* CdO (cadmium oxide) (Imm2, no. 44), V(O)^0, under -1% of biaxial strain in the (110) plane, 32-atom cell, O-rich: GGA-PBE (remark: doubtful: it includes the strain energy of another functional's geometry) defect formation energy 2.09 eV
* Sb2Te3 (R-3m), sheet, 3 layers: LAK E_vac − E_CBM 4.14 eV
* zinc-blende gallium bismuthide (F-43m, no. 216), (110) slab, 11.2 Å film: r²SCAN (remark: doubtful: it includes the strain energy of another functional's geometry) surface energy σ 0.41 J/m^2
* ScAlN2 (P3m1, no. 156), (11-20) slab, 10.0 Å film: SCAN E_vac − E_CBM 1.86 eV
* AuNiSb2 (P-3m1, no. 164): PET-OMat-S (machine-learned potential) lowest ω_opt(Γ) (< 0 if imaginary) 64.04 1/cm
* GaS (gallium(II) sulfide), S(Ga)^0 in a sheet, 36-atom cell: r2SCAN+rVV10 (remark: doubtful) total spin moment per cell 1 μ_B
* Sc6YGaN8 (P-1, no. 2): r²SCAN formation energy -1.87 eV per atom
* In2Ga2AlAs5 (R3m, no. 160), Zn(Ga) (site 2 of 2), 1 in 8: WC computed electronic gap between occupied and empty levels 0.000 eV
* KNb4O5F (P4/mmm, no. 123): LAK N(E) within ~0.4 eV of EF 0.180 states/eV per atom
* zinc-blende SiSn: PET-OMat-S (machine-learned potential) GH 36.15 GPa, Hill Young's modulus EH 88.12 GPa, elastic tensor component C11 87.08 GPa, elastic tensor component C12 34.87 GPa, elastic tensor component C44 44.95 GPa, VRH Poisson's ratio 0.219
* TiWAsP (Imm2), (010) surface, 8.3 Å film: GGA-PBEsol N(E) within ~0.2 eV of EF 0.558 states/eV per atom
* Ta2O5 (Cmmm), (010) surface, 19.7 Å film: PBE0@PBE E_vac − E_CBM 3.77 eV; vs measured: Ta2O5 (phase not stated): electron affinity 3.3 eV
* HfTiO4 (hafnium titanate) (C2/m, no. 12), (100) slab, 5.0 Å film: GGA-PBEsol average nearest-neighbour interatomic distance 1.939 Å, film thickness t from the outermost nuclear positions 3.449 Å, minimum interatomic distance 1.876 Å
* TaSTe (R3m, no. 160), two-dimensional crystal, 2 layers: optB86b-vdW N(E) within ~0.2 eV of EF 0.952 states/eV per atom
* HfPtS4 (C2/m, no. 12): r2SCAN+D3(BJ) unit-cell edge length a 12.84 Å, b 3.578 Å, c 5.944 Å
* Sb4Se3Te3 (Cm, no. 8), two-dimensional crystal, 1 layer: DFT-LDA (remark: doubtful) E_vac − E_CBM 4.84 eV
* diamond cubic Si (Fd-3m), (110) surface, 5.8 Å film, hydrogen-capped: GGA-PBEsol distance between the slab's top and bottom atomic planes, not counting H 3.813 Å, minimum interatomic distance excluding H atoms 2.345 Å
* BN (P-6m2): DFT-LDA V/N 8.5 Å^3/atom; vs measured: BN (F-43m): volume 5.91 Å³/atom (diffraction)
* low quartz (silica), (0001) slab, 9.1 Å film: GGA-PBE ionization potential (IP) 8.37 eV; vs measured: SiO2 (amorphous): ionisation energy 9.4 eV
* Ga4AlSb5 (R3m, no. 160), (11-20) slab, 8.8 Å film: GGA-PBE ionization potential (IP) 4.59 eV
* Si2CGe (P3m1, no. 156), (11-20) slab, 3.5 Å film: GGA-PBE average nearest-neighbour interatomic distance 2.000 Å, film thickness t from the outermost nuclear positions 2.911 Å, minimum interatomic distance 1.768 Å
* rock-salt indium phosphide (Fm-3m, no. 225): GGA-PBEsol unit-cell edge length a 5.458 Å, ρ_calc 5.955 g cm⁻³, average nearest-neighbour interatomic distance 2.729 Å, minimum interatomic distance 2.729 Å; vs measured: InP (zincblende, F-43m): density 4810 kg/m³ (298 K)
* Ga6As5Bi (Cm, no. 8), Ge(Ga) (site 2 of 6), 1 in 18: GGA-PBE unit-cell edge length a 13.79 Å, b 4.182 Å, c 11.79 Å, doped-site bond distance d_avg, averaged over the 4 nearest neighbours 2.524 Å, relative change in volume per atom 0.713 %
* FeNiB, (010) film, about 8 Å thick ({100} on the underlying tetragonal axes), with Mn for the outermost Fe: r²SCAN workfunction 3.68 eV